We ran r²SCAN on AlB2-type YB2 (P6/mmm) and found that its V/N is 12.1 A^3/atom. In the lab, YB2 (P6/mmm) shows a volume of 12.12 Å³/atom (diffraction).

When HgZnS2 (P3m1, No. 156) (under 1 GPa) is calculated with Stillinger-Weber (force field), the V/N is 22.1 A^3/atom.

When CaLa2FeO6 (R-3, No. 148) (+1% uniaxial strain parallel to [0001]) is calculated with PET-OMat-S (machine-learned potential), the V/N is 13.5 A^3/atom.

We ran MACE-MPA-0 (machine-learned potential) on SnGeSSe (Pmc21) (remark: doubtful: it relaxed to a cell whose proportions differ from the given one's by over 8%) and found that its V/N is 25.3 A^3/atom.

When Fe2PtPd (Pmmm) is calculated with SevenNet-0 (machine-learned potential), the V/N is 13.8 A^3/atom.

We ran PBEsol on Fe3AuZn2 (P-3m1, No. 164) and found that its V/N is 13.0 A^3/atom.

We ran PBE+rVV10L on NbWMo2Ge8 (Pmmm, No. 47) and found that its V/N is 15.6 A^3/atom.

When SnGeBi2Te5 (R3m, No. 160) ((0001) in-plane biaxial strain of -1.2%) is calculated with rev-vdW-DF2, the V/N is 32.6 A^3/atom.

When YZr2Ni3Al3 (Imm2) is calculated with PET-OMat-S (machine-learned potential), the V/N is 16.7 A^3/atom.

We ran MACE-MPA-0 (machine-learned potential) on tetragonal LaNbO4 and found that its V/N is 14.5 A^3/atom. In experiments on LaNbO4 (C2/c), the volume is 13.95 Å³/atom (diffraction).

When In3AlN4 (Pm, No. 6) is calculated with r²SCAN, the V/N is 14.2 A^3/atom.

We ran r²SCAN on In2GaAs2P5 (R3m, No. 160) and found that its V/N is 23.2 A^3/atom.

We ran r²SCAN on Al2NP (Ima2) and found that its V/N is 15.0 A^3/atom.

When 8H-ZnS (P63mc) is calculated with LDA, the V/N is 19.0 A^3/atom. Experimentally, it has a volume of 19.71 Å³/atom (8-layer polytype, diffraction).

When SnSiO4 (P21, No. 4) is calculated with PBEsol, the V/N is 17.9 A^3/atom.

We ran GFN1-xTB (tight binding) on cubic AlAs ((001) in-plane biaxial strain of +1.5%) and found that its V/N is 21.9 A^3/atom. In experiments on unstrained AlAs (F-43m), the volume is 22.67 Å³/atom (diffraction).

We ran PET-OMat-S (machine-learned potential) on HfGeTi2O8 (P422, No. 89) (under 15 GPa) and found that its V/N is 9.5 A^3/atom.

We ran PBEsol on Co2NiCu2 (P3m1, No. 156) (+0.75% uniaxial strain parallel to [0001]) and found that its V/N is 10.8 A^3/atom.

We ran PET-MAD-S 1.6 (machine-learned potential) on Sb4N3F3 (C2/m, No. 12) (under 6 GPa) and found that its V/N is 14.2 A^3/atom.

We ran MACE-MPA-0 (machine-learned potential) on LaY2AlO6 (P3m1, No. 156) and found that its V/N is 13.3 A^3/atom.

When TiFeAs (P-62m, No. 189) is calculated with PET-OMat-S (machine-learned potential), the V/N is 13.9 A^3/atom.

When HfWTe4 (P2/m, No. 10) is calculated with rev-vdW-DF2, the V/N is 27.0 A^3/atom.

When LiLuO2 (R-3m, No. 166) is calculated with PBEsol, the V/N is 11.4 A^3/atom.

When SnO2 (P42/nmc) is calculated with PET-OMAD-S (machine-learned potential), the V/N is 11.4 A^3/atom. In the lab, SnO2 (P42/mnm) shows a volume of 11.97 Å³/atom (diffraction).